crystal, symmetry, system, method, volume per atom [Å^3/atom], expt.
hexagonal Ge2Sb2Te5, -, -, r2SCAN+rVV10, 30.0, -
LiAlSi, F-43m, -, DFT-PBE, 17.4, volume = 17.38 Å³/atom (diffraction)
Zr2Cu3Al, P6_3/mmc, treated as non-magnetic, DFT (r2SCAN), 15.6, -
Ti3Cu4, I4/mmm, -, DFT-PBE, 14.1, volume = 13.86 Å³/atom (diffraction)
Rb2VF6, C2/m, -, r2SCAN+U, 15.8, -
Sr2CuTaO6, C2/m, -, hybrid DFT (HSE06), 12.1, -
Li4BaTe3, Cmcm, -, DFT (r2SCAN), 27.5, -
Ca2Hf3Sb2O13, P-1, treated as non-magnetic, DFT (r2SCAN), 12.8, -
TlAl2O2(AsO4), I-4, -, r2SCAN+rVV10, 16.7, -
Li2GeO3, C2, -, DFT (r2SCAN), 10.4, Li2GeO3 (Cmc21): volume = 10.66 Å³/atom (diffraction)
Na3V3O6(BO3)2, Cc, -, DFT (r2SCAN), 11.0, -
MnZnSi2As4, I-4, -, DFT (r2SCAN), 22.0, -
NaCuRu2O6, C2/m, -, r2SCAN+rVV10, 12.6, -
HgIn2Te4, C2/m, -, r2SCAN+rVV10, 34.8, HgIn2Te4 (I-4): volume = 33.81 Å³/atom (diffraction)
RbMn2Cl6, I-4m2, -, r2SCAN+U, 26.5, -
Ta6AlGe, C2, -, DFT-PBE, 17.7, -
Li2MnCrO4, C2/m, -, r2SCAN+U, 9.0, -
NiFeO3, R3, -, DFT (r2SCAN), 9.5, -
Bi2NiGaO6, P4mm, -, r2SCAN+U, 12.4, -
UOTe, P4/nmm, -, r2SCAN+rVV10, 20.2, volume = 20.12 Å³/atom (diffraction)
MgNi2B2, C2/c, -, DFT (r2SCAN), 10.8, -
Na2C2O4, P-1, -, PBE0, 12.3, "Na2C2O4 (P21/c): volume = 11.92 Å³/atom (295 K, diffraction)"
CuMn(CO3)2, P-1, -, r2SCAN+U, 9.8, -
ZnMn4S5, R3m, -, r2SCAN+rVV10, 20.7, -